SCAN predicts that InIr$_{2}$O$_{6}$ in Cmmm (remark: the magnetic order is undecided) has a largest atomic moment of 0.58 μB, a magnetisation of 0.18 T and a size of the spin polarisation at Fermi level of 39 %.
r2SCAN gives Hf$_{5}$RhGa$_{2}$ in I4/mcm a bulk modulus of 125 GPa.
r²SCAN+rVV10 gives Mg$_{7}$Br$_{12}$ in R$\bar{3}$ a magnetic moment of 0.0 μB per atom.
In experiments on InN (P63mc), the volume is 15.39 Å³/atom (diffraction). r²SCAN+rVV10 gives hexagonal indium mononitride a volume of 15 Å³ per atom.
r2SCAN predicts that the (001) surface of RbSc2ThTe2 in P4/mmm has a work function of 2.1 eV.
HSE06 gives HgCdP4 in F222 a calculated least direct gap of 1.60 eV and a calculated band gap with spin-orbit coupling of 0.69 eV.
r2SCAN predicts that RhIr in I4$_{1}$/amd has a formation energy of 0.0 eV per atom.
r²SCAN+U gives the (010) surface of wolframite-type MnMoO4 in P2/c a surface energy of 0.5 J/m².